PET-OMat-S (machine-learned potential) run on tetragonal BVO4 in I-4, tetragonal finished: volume = 15.1 Å³ per atom
PBEsol run on monoclinic BaZrAsPO8 in Cm, monoclinic, -1.6% biaxial strain in the (001) plane finished: volume = 15.1 Å³ per atom
r2SCAN run on NaInSe2 in I-42d finished: volume = 30.4 Å³ per atom [lab value: NaInSe2 (R-3m): volume = 23.79 Å³/atom (diffraction)]
r2SCAN run on cubic FeRhCoSi in F-43m, cubic, -1% uniaxial strain along [001] finished: volume = 12.1 Å³ per atom
HSE06 run on tetragonal LaRhGa6 in P4/mmm, tetragonal finished: volume = 18.8 Å³ per atom
PBEsol run on orthorhombic CsLuScF7 in Amm2, orthorhombic finished: volume = 15.7 Å³ per atom
PBEsol run on orthorhombic KNa2P in Pmmn, orthorhombic finished: volume = 27.5 Å³ per atom
PBEsol run on Pd5Ga in P-62m finished: volume = 14.4 Å³ per atom
LDA run on cubic RuCuAl2 in Fm-3m, cubic finished: volume = 12.8 Å³ per atom
HSE06 run on trigonal Ta2Os in P-3m1, trigonal finished: volume = 16.4 Å³ per atom
PBEsol run on orthorhombic Rb4AlGa3Si2Ge2 in Imm2, orthorhombic finished: volume = 29.2 Å³ per atom
PET-OMat-S+D3(BJ) (machine-learned potential) run on rhombohedral Sc2SbAsO6 in R3m, rhombohedral, +0.8% biaxial strain in the (10-10) plane finished: volume = 14.8 Å³ per atom
LDA run on normal spinel magnesium aluminum oxide finished: volume = 9.3 Å³ per atom [lab value: volume = 9.45 Å³/atom (diffraction)]
WC run on BaAu2O4 in I41/a, -1.2% uniaxial strain along [001] finished: volume = 15.1 Å³ per atom [lab value: unstrained BaAu2O4 (I41/a): volume = 15.14 Å³/atom (diffraction)]
HSE06 run on tetragonal SrZrPd2 in P4/mmm, tetragonal, -0.5% biaxial strain in the (001) plane finished: volume = 22.0 Å³ per atom
r2SCAN run on monoclinic RbBaBO3 in C2/m, monoclinic finished: volume = 16.5 Å³ per atom
AM05 run on Y2NBi in P4/nmm, -1% biaxial strain in the (110) plane finished: volume = 22.4 Å³ per atom
HSE06 run on hexagonal CsNaTe in P-6m2, hexagonal finished: volume = 43.4 Å³ per atom
MACE-MPA-0 (machine-learned potential) run on tetragonal Mg3VRh4 in P4/mmm, tetragonal finished: volume = 14.6 Å³ per atom
HSE06 run on tetragonal Lu3RhNi2 in P4/mmm, tetragonal (remark: doubtful: a missing or small moment may come from starting with too little spin, or none) finished: volume = 18.3 Å³ per atom
EAM (force field) run on monoclinic Fe3Co2Ni in P2/m, monoclinic (remark: doubtful: it relaxed to a cell whose proportions differ from the given one's by over 8%) finished: volume = 11.4 Å³ per atom
MS2 run on hexagonal LiVTe2 in P63/mmc, hexagonal finished: volume = 21.0 Å³ per atom
MACE-MPA-0 (machine-learned potential) run on tetragonal Ca3SbBr2Cl in P4/mmm, tetragonal finished: volume = 32.3 Å³ per atom
r2SCAN run on rhombohedral BeHgZn3S5 in R3m, rhombohedral finished: volume = 19.7 Å³ per atom